Na3HF2 (1 0 0) in C2/m, #12 (15.1 Å thick film) was studied in DFT-PBE, where its computed band gap equals 3.53 eV.
The (11-20) surface of AgCu2Sn in P-6m2 (4.1 Å film) was studied in DFT-r2SCAN, where its avg. NN distance rNN equals 2.499 Å, its vertical distance between the film's topmost and bottommost nuclei equals 2.324 Å and its min. internuclear distance equals 2.408 Å.
A nanosheet of Hf2TiSe6 in R-3, #148 (2-layer slab) was studied in DFT (LDA), where its work function Φ equals 5.59 eV.
Within DFT-r2SCAN, a nanosheet of Ge2AsP is found to have a conduction band minimum below the vacuum level of 3.90 eV.
Within DFT-PBE, c-BN (1 1 0) (7.7 Å thick film) is found to have a surface formation energy of 2.77 J m-2.
hexagonal Laves phase ZrAl2 (10-10) (13.7 Å thick film) was studied in PET-MAD-S 1.6 (machine-learned potential), where its surface formation energy equals 1.83 J m-2.
orthorhombic LaScO3 (0 0 1) in Pnma, #62 (11.3 Å thick film) was studied in WC, where its ionization potential (IP) equals 5.47 eV.
Within PBE+D3(BJ), Zn2GeO4 in I-42d, #122 is found to have a computed direct band gap of 2.052 eV. In the lab, Zn2GeO4 (willemite, R-3) shows a band gap of 4.6 eV.
Within DFT-PBEsol, BaSrO2 (1 1 0) in P4/mmm, #123 (8.0 Å thick film) is found to have a conduction band minimum below the vacuum level of 1.13 eV.
Within DFT (LDA), a nanosheet of TiSeTe in P3m1, #156 (1 monolayer) is found to have a work function Φ of 5.07 eV.
The (010) surface of WMo in Cmmm (9.0 Å film) was studied in DFT-PBE, where its avg. NN distance rNN equals 2.678 Å, its vertical distance between the film's topmost and bottommost nuclei equals 6.583 Å and its min. internuclear distance equals 2.673 Å.
Mg2HfZrTi2O10 in Cm was studied in DFT-PBEsol, where its E_f equals -3.23 eV per atom.
SiGeC14 in Imm2, #44 was studied in DFT-PBE, where its average nearest-neighbor distance around Ge (CN = 4) equals 1.816 Å.
Within DFT-r2SCAN, neutral Ga on the Se site (GaSe) in a sheet of GaSe (cell size N_atoms = 36) is found to have a distance between the outermost atomic planes of 4.836 Å, an average displacement of first-nearest-neighbor atoms away from the defect site of 0.153 Å and a greatest distance moved by any host atom of 0.181 Å.
Sn4Se3S5 in Cm was studied in DFT (LDA), where its electron band mass equals 0.43 m_0.
Ta3Ge4Si2 (0 0 1) in C222, #21 (6.7 Å thick film) was studied in DFT-PBEsol, where its avg. NN distance rNN equals 2.630 Å, its vertical distance between the film's topmost and bottommost nuclei equals 4.670 Å and its min. internuclear distance equals 2.533 Å.
A Bi atom occupying a Si lattice site (BiSi) (site 1 of 3) in moissanite-6H (SiC) (1-in-24 replacement) was studied in PET-OMat-S (machine-learned potential), where its ΔE_sub equals 5.50 eV.
C in Fd-3m was studied in DFT-PBEsol, where its computed band gap equals 4.04 eV. In experiments on C (Fd-3m), the band gap is 5.5 eV (diamond).
Cd6SSe3Te2 in P3m1, #156 was studied in MACE-MPA-0 (machine-learned potential), where its Voigt–Reuss–Hill shear modulus equals 13.30 GPa, its Young's modulus (Voigt–Reuss–Hill average) equals 35.74 GPa, its elastic modulus C11 equals 56.46 GPa, its elastic modulus C12 equals 31.21 GPa, its elastic modulus C13 equals 25.37 GPa and its elastic modulus C33 equals 65.68 GPa.
Within AM05, HfZr (11-20) in P-6m2, #187 (4.8 Å thick film) is found to have a work function Φ of 2.64 eV.
Within AM05, Cu3AgBr4 in P-43m, #215 is found to have an electron band mass of 0.18 m_0.
LaIrSi3 (1 0 0) in I4mm, #107 (8.6 Å thick film) was studied in DFT-PBE, where its surface formation energy equals 1.22 J m-2.
Within DFT (LDA), CsCl-type CoSi in Pm-3m is found to have a mean density of states in a window of roughly ±0.4 eV centred on EF of 0.780 states/eV per atom, a DOS spin polarization near EF of -20.88 % and a largest local spin magnetic moment μ_spin of 0.332 μ_B.
Ta2CP in P4/mmm, #123 was studied in DFT (LDA), where its D_calc equals 12.77 g/cm^3, its avg. NN distance rNN equals 2.358 Å, its average nearest-neighbor distance around C (CN = 6) equals 2.361 Å and its average nearest-neighbor distance around P (CN = 6) equals 2.361 Å.